Simulation summary

Compound; Symmetry; Case; expt.; Method; Atomic volume [Å3/atom]
In2GaAl2As5; I-4m2; -; -; PBEsol; 24.8
Pb2SSe; I-42d; -; -; PBEsol; 36.9
TiRuCu4; F-43m; -; -; PBEsol; 12.3
zinc-blende gallium nitride; -; at a pressure of 12 GPa; GaN (P63mc) at ambient pressure: volume 11.52 Å³/atom (diffraction); PET-OMat-S (machine-learned potential); 11.0
AgZn2AlTe4; I-42m; at a pressure of 1.5 GPa; -; PET-MAD-S 1.6+D3(BJ) (machine-learned potential); 28.2
LiLa2CuO2S2; P-4m2; +0.8% biaxial strain in the (100) plane; -; r²SCAN+D4; 17.1
MgBe2ZnSe2S2; P2; -; -; PBEsol; 18.8
chromium diarsenide; C2/m; -; -; AM05; 14.7
aluminum nitride; F-43m; +2% equibiaxial strain in (001); unstrained AlN (P63mc): volume 10.43 Å³/atom (diffraction); SCAN; 10.6
YCo2P2; I4/mmm; -; -; HSE12s; 13.7
Sc3HfAl2Rh6; Immm; -; -; r2SCAN; 15.5
La5In; P4/mmm; -; -; vdW-DF2; 38.7